Computed values

As measured, unstrained YZnAsO (P4/nmm) has a band gap of 1.9 eV (optical).
Task: estimate the vdW-DF-C09 result for YZnAsO [P4/nmm] (on the lattice of LaZnAsO).
Answer: calculated Eg 1.13 eV

Task: estimate the TM result for Hf2InC (hafnium indium carbide) [R-3m].
Answer: E_f -0.80 eV atom⁻¹

Q: What does PBEsol give for Cu5Ag [P-6m2]?
A: The frequency of the lowest Γ-point optical mode (negative values denote imaginary frequencies) is 47.51 cm⁻¹, the ρph(300 K) in the ab plane is 2.727 μΩ-cm, the c-axis electron-phonon resistivity at 300 K is 2.805 μΩ-cm, the electron-phonon coupling strength λ is 0.176 and the electron mean free path λ (300 K) is 27.99 nm.

Experiment gives TiO2 (I41/amd) a formation enthalpy of -939.7 kJ/mol (anatase, 298 K).
Task: estimate the PBEsol result for anatase titanium dioxide [I4_1/amd].
Answer: E_f -3.16 eV atom⁻¹

Experimentally, unstrained Si (Ia-3) has a band gap of 0.03 eV (far-infrared transmission).
Task: estimate the WC result for BC8 silicon (-2.4% biaxial strain in the (001) plane).
Answer: calculated Eg 0.00 eV

Q: What does r²SCAN give for Li5Pd [P-62m] (remark: without LO-TO splitting)?
A: The maximum zone-center phonon frequency (no LO-TO splitting) is 429 cm⁻¹.

Q: What does MACE-MPA-0 (machine-learned potential) give for Ba4CaBi2O2 [P4/mmm]?
A: The arithmetic mean of the Voigt and Reuss shear moduli is 16.92 GPa, the Young's modulus (Voigt–Reuss–Hill average) is 43.89 GPa, the elastic stiffness coefficient c11 is 53.36 GPa, the elastic stiffness coefficient c12 is 32.95 GPa, the elastic stiffness coefficient c13 is 21.32 GPa and the elastic stiffness coefficient c33 is 66.08 GPa.

Task: estimate the WC result for Hf2Mo [Cmcm] (-1% uniaxial strain along [010]).
Answer: electronic density of states near the Fermi level (within about 0.2 eV) 1.101 states/eV per atom

Experiment gives unstrained PtS (tetragonal, B17, P42/mmc) an optical gap of 0.8 eV (polycrystal).
Task: estimate the PBEsol result for PtS (platinum(II) sulfide) [P4_2/mmc] (+2.25% shear strain between [001] and [100]).
Answer: calculated lowest direct bandgap 0.521 eV

Task: estimate the SevenNet-0 (machine-learned potential) result for Fe2CoSn3 [Cmmm].
Answer: volume 17.7 Å³/atom

Q: What does HISS give for NbIrZn [P-6m2] (remark: without LO-TO splitting)?
A: The maximum zone-center phonon frequency (no LO-TO splitting) is 264 cm⁻¹.

Q: What does PBEsol give for TaP (tantalum phosphide) [P-62m]?
A: The volume is 17.5 Å³/atom.

Q: What does PET-OMat-S (machine-learned potential) give for GaSeS [Pmna]?
A: The frequency of the lowest Γ-point optical mode (negative values denote imaginary frequencies) is 41.57 cm⁻¹.

Task: estimate the r²SCAN result for CoSi (cobalt monosilicide) [P6_3/mmc].
Answer: volume 12.1 Å³/atom

Task: estimate the HISS+SOC result for LiScPt [P21/m].
Answer: calculated Eg 0.00 eV

Q: What does SCAN0 give for Cs2SiS3 [C2/m] (-0.75% uniaxial strain along [010])?
A: The calculated Eg is 4.99 eV.

Task: estimate the PBEsol+U result for SbCrF6 [R-3].
Answer: total magnetic moment per atom 0.38 μB/atom

Task: estimate the r²SCAN result for BaCaBeSb2 [Cmc21] (-0.8% biaxial strain in the (100) plane) (remark: without LO-TO splitting).
Answer: maximum zone-center phonon frequency (no LO-TO splitting) 365 cm⁻¹

Q: What does PET-MAD-S 1.6 (machine-learned potential) give for PbSn4SeTe4 [I4/mmm]?
A: The arithmetic mean of the Voigt and Reuss shear moduli is 19.60 GPa, the Young's modulus (Voigt–Reuss–Hill average) is 50.42 GPa, the elastic stiffness coefficient c11 is 66.41 GPa, the elastic stiffness coefficient c12 is 43.41 GPa, the elastic stiffness coefficient c13 is 7.92 GPa and the elastic stiffness coefficient c33 is 102.4 GPa.

Q: What does PET-OMat-S (machine-learned potential) give for PbGe7 [Pmm2]?
A: The E_f is 0.09 eV atom⁻¹.

Q: What does r²SCAN give for Cs2SnH6 [Fm-3m]?
A: The E_f is -0.11 eV atom⁻¹.

Q: What does r²SCAN give for Ta2Si (ditantalum silicide) [I4/mcm] (+2.4% biaxial strain in the (110) plane)?
A: The electronic density of states near the Fermi level (within about 0.2 eV) is 0.518 states/eV per atom, the E_strained − E_unstrained is 23.60 meV/atom and the direction-averaged in-plane stress σip (positive for tension) is 9.383 GPa.

Q: What does HSE06 give for ZnSnSb2 (zinc tin antimonide) [I-42d] (+2.4% biaxial strain in the (001) plane)?
A: The E_strained − E_unstrained is 8.028 meV/atom and the direction-averaged in-plane stress σip (positive for tension) is 1.856 GPa.

Task: estimate the MS0 result for TaNO [I41md] (-4.5% biaxial strain in the (001) plane).
Answer: E_strained − E_unstrained 57.46 meV/atom and direction-averaged in-plane stress σip (positive for tension) -14.02 GPa

Task: estimate the r²SCAN result for Sr2TeF2 [I4/mmm] (remark: without LO-TO splitting).
Answer: maximum zone-center phonon frequency (no LO-TO splitting) 290 cm⁻¹

Task: estimate the PBEsol result for Cu2ZnSiS2Se2 [Fmm2] (-3% biaxial strain in the (001) plane).
Answer: E_strained − E_unstrained 10.96 meV/atom and direction-averaged in-plane stress σip (positive for tension) -3.140 GPa

As measured, ZnS (P63mc) has a = 3.821, c = 18.73 Å (6H) and a density of 4.099 g/cm³ (6H).
Task: estimate the r²SCAN result for 6H-zinc sulfide.
Answer: cell parameter a 3.809 angstrom, length of lattice vector c 18.69 angstrom, ρ 4.134 g/cm3, mean nearest-neighbour distance 2.333 angstrom, d_min(S–first shell) 2.333 angstrom and maximum first-shell S–neighbour separation r_max 2.338 angstrom

Task: estimate the HSE06+D3 result for SiGeCl4 [Pmn21] (+3% biaxial strain in the (100) plane).
Answer: volume 32.2 Å³/atom

Q: What does r2SCANh give for Mg4ZnO5 [I4/mmm]?
A: The calculated Eg is 4.44 eV.

Task: estimate the HSE06 result for LiCuInAlSe4 [I-4].
Answer: calculated Eg 2.22 eV

Q: What does r²SCAN give for Ni3Sn [P6_3/mmc] (+1.2% uniaxial strain along [1-100])?
A: The frequency of the lowest Γ-point optical mode (negative values denote imaginary frequencies) is 99.90 cm⁻¹.

Experiment gives unstrained IrO2 (P42/mnm) a volume of 10.68 Å³/atom (diffraction).
Task: estimate the MS-B86bl result for IrO2 (iridium oxide) [P4_2/mnm] (-3% uniaxial strain along [001]).
Answer: volume 10.7 Å³/atom